| Crystal | Symmetry | System | experimental value | Theory | Result |
|---|---|---|---|---|---|
| cupric selenate (CuSeO4) | P21/m | - | - | DFT-HSE06 | calculated band gap 3.75 eV |
| Cs2NiPdF6 | P-3m1 | - | - | r2SCAN+U | density 5.37 g/cm³; energy above competing phases 22 meV/atom |
| LiTaMoO6 | P-421m | - | - | DFT-r2SCAN | mean linear thermal expansion at 300 K in the full quasi-harmonic approximation by r2SCAN 7.1 10⁻⁶/K; share of the other modes' expansion at 300 K that stiffening modes cancel, by r2SCAN 3 % |
| BaAg2SnTe4 | I222 | - | - | r2SCAN+rVV10 | shear modulus 12 GPa; Young's modulus 32 GPa |
| Pd2ClF3 | P-1 | - | - | DFT-r2SCAN | calculated least direct gap 0.97 eV |
| ZrI2 | P31m | - | ZrI2 (phase not stated): formation enthalpy -259 kJ/mol (298 K) | r2SCAN+D3 | energy of formation -0.99 eV per atom |
| Rb2Mn(SO4)F3 | P21/c | - | - | r2SCAN+U+rVV10 | energy of formation -2.41 eV per atom |
| LiFe(PO4)F | P-1 | - | - | r2SCAN+U | largest atomic moment 4.06 μB; magnetisation 0.00 T; lead of parallel spins over the best other order -38 meV per magnetic atom |
| ScAg3 | Pm-3m | - | - | DFT-r2SCAN | volume 18.6 Å³ per atom |
| Cs2LiAl3F12 | R-3m | - | volume 13.71 Å³/atom (diffraction) | DFT-r2SCAN | volume 13.6 Å³ per atom |
| BaFe3O6 | C2/m | - | - | DFT-r2SCAN | energy of formation -1.86 eV per atom |
| Heusler Ni2VGa | - | - | volume 12.23 Å³/atom (diffraction) | DFT-PBE | volume 12.2 Å³ per atom |
| ZnGaSbTe | Cm | - | - | DFT-HSE06 | calculated band gap 1.38 eV |
| Li2Hf2As3 | R-3m | - | - | DFT-r2SCAN | shear modulus 54 GPa; Young's modulus 132 GPa |
| Sc2Rh5B2 | Pbam | - | - | DFT-r2SCAN | calculated band gap 0.00 eV |
| TiBe2C2 | P-3m1 | - | - | r2SCAN+rVV10 | net moment 0.00 μB per atom |
| K2BaO2 | Cc | - | - | DFT-HSE06 | calculated band gap 3.16 eV |
| Cs4PdAu4 | I4/mmm | - | - | DFT-PBE | density 6.71 g/cm³; energy above competing phases 99 meV/atom; cohesive energy 2.27 eV/atom; states at Fermi level 0.02 per eV per atom |
| Pb2ZnTeO6 | R3 | - | - | r2SCANh | energy of formation -1.29 eV per atom |
| dipotassium sulfate (K2SO4) | Fd-3m | - | K2SO4 (orthorhombic, Pnma): formation enthalpy -1438 kJ/mol | DFT-r2SCAN | energy of formation -1.88 eV per atom |
| La2In | P63/mmc | - | - | DFT-r2SCAN | largest atomic moment 0.39 μB; size of the spin polarisation at Fermi level 60 % |
| Rb2CdO2 | Pbcn | - | - | DFT-PBE | density 4.72 g/cm³; energy above competing phases -34 meV/atom; cohesive energy 2.79 eV/atom |
| U4Re7Si6 | Im-3m | - | - | DFT-PBE | energy of formation -0.46 eV per atom |
| ZrMnB4 | Pbam | - | - | DFT-r2SCAN | energy of formation -0.70 eV per atom |
| NaMn2ScO6 | Pmmn | - | - | DFT-r2SCAN | largest atomic moment 2.34 μB; magnetisation 0.00 T; lead of parallel spins over the best other order -47.5 meV per magnetic atom |
| NaCuNi2O6 | C2/m | nonmagnetic calculation | - | DFT-r2SCAN | volume 11.1 Å³ per atom |
| alpha-lithium aluminium oxide | R-3m | - | density 3.41 g/cm³ (α) | DFT-PBE | density 3.31 g/cm³; energy above competing phases 20 meV/atom; cohesive energy 5.52 eV/atom |
| BPH3F5 | P-1 | - | - | r2SCAN+D4 | density 2.16 g/cm³ |
| Cs2BaNb4Se12 | Cm | - | - | r2SCAN+rVV10 | volume 29.8 Å³ per atom |
| K2AgNbS4 | Fddd | - | - | r2SCAN+rVV10 | energy of formation -1.16 eV per atom |
| Na3Nb3O6(BO3)2 | Cc | - | - | DFT-r2SCAN | electronic permittivity by r2SCAN 4.04 |
| Na2SnGe | P1 | - | - | DFT-r2SCAN | net moment 0.00 μB per atom |